Computed values

LiB₁₅ in Imma, no. 74 was studied in r²SCAN, where its volume per atom equals 8 Å3/atom.

Within r²SCAN, Ti2Nb2VB6 in Cmmm is found to have a principal EFG component Vzz at the Ti site of -0.98 ×10²¹ V/m², an asymmetry parameter η of the Ti EFG tensor of 0.78, a modulus of the titanium nuclear quadrupole coupling e²Qq/h of 5.87 MHz, a highest nuclear quadrupole resonance frequency of titanium of 1.18 MHz, a principal EFG component Vzz at the Nb site of -3.83 ×10²¹ V/m² and an asymmetry parameter η of the Nb EFG tensor of 0.02.

BaPtBiSb in Cmcm, no. 63 was studied in r²SCAN+rVV10, where its σ_abs/V for a small spherical nanoparticle in water at λ = 400–700 nm equals 18 μm²/μm³ and its σ_abs/V for a small spherical nanoparticle in water at λ = 700–1350 nm equals 7.5 μm²/μm³.

ScHfPt4Ga2 in P-6m2 was studied in r²SCAN, where its average partial charge on scandium by Bader partitioning equals 1.73 e, its average partial charge on hafnium by Bader partitioning equals 1.97 e, its average partial charge on platinum by Bader partitioning equals -1.24 e and its average partial charge on gallium by Bader partitioning equals 0.63 e.

Ca₄SnBi₂ in C2/m, no. 12 was studied in r²SCAN+rVV10, where its CIELAB lightness L* equals 72, its a* value equals 3, its b* equals -1 and its CIE 1976 a,b chroma equals 3.

Cs2RbCrH6 in Fm-3m was studied in r²SCAN shifted to the HSE06 gap, where its refractive index extrapolated to infinite wavelength equals 1.74, its high-frequency dielectric constant equals 3.02, its 589 nm refractive index equals 1.77, its reciprocal dispersive power equals 30, its direct optical absorption onset E_onset at 1 μm⁻¹ equals 5.02 eV and its computed absorption onset relative to the band gap equals 0.25 eV.

La₄PTe₃ in R3̄m, no. 166 was studied in r²SCAN+rVV10, where its enthalpy of formation equals -1.9 eV per atom.

Within r²SCAN, Sc₂RhAl₃ in R3̄m, no. 166 is found to have a bare plasma frequency ωpl of 4.27 eV, an RMS Fermi velocity of 4.65 ×10⁵ m/s, a resistivity–mean free path product (ρλ) of 13.3 ×10⁻¹⁶ Ω m², a minimum plasma energy ħω_p of 4.25 eV, a plasma frequency along the direction where it is highest of 4.32 eV and a ρλ product along the best axis of 12.1 ×10⁻¹⁶ Ω m².

Within r²SCAN, Ag₂Au₅Ge₂ in P1̄, no. 2 is found to have a Re(ε) at 633 nm of -15 and an Im(ε) at 633 nm of 23.

Within r²SCAN, Gd₆OsO₁₂ in R3̄, no. 148 is found to have an average electron effective mass of 7.90 m_0.

Mg₅(BO₃)₃F in Pnma, no. 62 was studied in r²SCAN shifted to the HSE06 gap, where its direct optical absorption onset E_onset at 1 μm⁻¹ equals 7.88 eV, its computed absorption onset relative to the band gap equals 0.61 eV, its direct optical absorption onset E_onset at 10 μm⁻¹ equals 8.92 eV, its direct contribution to the absorption coefficient at 589 nm equals 0.00 per μm and its ideal solar cell efficiency η (thickness L = 0.5 μm, direct absorption) equals 0.0 %.

HfMnIr₂ in P4/mmm, no. 123 was studied in r²SCAN (remark: metallic, and in good metals electrons carry most of the heat), where its B/G ratio equals 2.17, its longitudinal speed of sound equals 4.65 km s⁻¹, its transverse sound velocity equals 2.48 km s⁻¹, its mean acoustic wave velocity equals 2.78 km s⁻¹, its θ_Debye equals 331 K and its κ_min equals 0.86 W/(m·K).

Zr₃Mn₂Fe in P4/mmm, no. 123 was studied in r²SCAN, where its reflectance (λ = 450 nm) equals 45 %, its reflectance (λ = 550 nm) equals 44 %, its reflectance (λ = 633 nm) equals 48 % and its reflectance (λ = 650 nm) equals 49 %.

Ti₃Mo₂Pd in P4/mmm, no. 123 was studied in r²SCAN, where its width of the photon-energy range with hyperbolic dispersion equals 0.00 eV and its interband ε2 averaged over 800–2500 nm equals 58.

MgAl₂ in Fd3̄m, no. 227 was studied in r²SCAN, where its smallest aluminum–aluminum separation d_min equals 2.69 Å and its closest Mg–Al contact distance equals 3.16 Å.

Within r²SCAN+rVV10, AuSn4Se2S in P2/m is found to have an average partial charge on gold by Bader partitioning of -0.90 e, an average partial charge on tin by Bader partitioning of 0.91 e, an average partial charge on selenium by Bader partitioning of -0.84 e and an average partial charge on sulfur by Bader partitioning of -1.04 e.

Within r²SCAN, Y₆As₃TeS₂ in C2/m, no. 12 is found to have a reflectance (λ = 450 nm) of 27 %, a reflectance (λ = 550 nm) of 20 %, a reflectance (λ = 633 nm) of 11 % and a reflectance (λ = 650 nm) of 9 %.

As measured, GeS (orthorhombic layered, Pnma) has a hole mass of 1.59 m_e (along b, 77 K, ARPES). GeS in R3m, no. 160 was studied in r²SCAN+rVV10, where its electron DOS effective mass equals 0.78 m_0, its electron effective density of states (Nc) at 300 K equals 1.7e+19 cm^-3, its energy separation to the next conduction band equals 0.85 eV, its hole effective mass equals 0.44 m_0, its valence-band density-of-states effective mass equals 2.1 m_0 and its effective density of states in the valence band at 300 K equals 7.4e+19 cm^-3.

LaRh₂SnP in P4/nmm, no. 129 was studied in r²SCAN, where its ρλ product along the least favorable axis equals 29.6 ×10⁻¹⁶ Ω m².

Ba₄NpTa₃O₁₂ in Im3̄m, no. 229 was studied in r²SCAN, where its enthalpy of formation equals -3.2 eV per atom.

GdTb(PO₄)₂ in I4̄m2, no. 119 was studied in r²SCAN shifted to the HSE06 gap (remark: 4f levels left out), where its direct optical absorption onset E_onset at 1 μm⁻¹ equals 7.88 eV, its computed absorption onset relative to the band gap equals 0.14 eV, its direct optical absorption onset E_onset at 10 μm⁻¹ equals 9.38 eV, its direct contribution to the absorption coefficient at 589 nm equals 0.00 per μm and its ideal solar cell efficiency η (thickness L = 0.5 μm, direct absorption) equals 0.0 %.

Within r²SCAN, K₂Sn(OH)₆ in R3̄, no. 148 is found to have a number of electrons in occupied 3p states per K atom of 6.0, a centroid of the occupied K 3p PDOS (E_VBM = 0) of -10.87 eV, a number of electrons in occupied 5s states per Sn atom of 0.7, a centroid of the occupied Sn 5s PDOS (E_VBM = 0) of -6.19 eV, a number of electrons in occupied 5p states per Sn atom of 1.0 and a centroid of the occupied Sn 5p PDOS (E_VBM = 0) of -3.61 eV.

Sc₆Ga₂CO in Fm3̄m, no. 225 was studied in r²SCAN, where its wavelength of the dip in reflectivity equals 560 nm and its dip reflectivity R_dip equals 46 %.

BiInSeS₂ in P2₁/m, no. 11 was studied in r²SCAN+rVV10, where its convex hull distance ΔE_hull equals 46 meV atom⁻¹, its cohesive energy equals 3.38 eV per atom, its calculated density equals 5.93 g/cm³ and its spin-orbit-corrected formation energy per atom equals -0.504 eV per atom.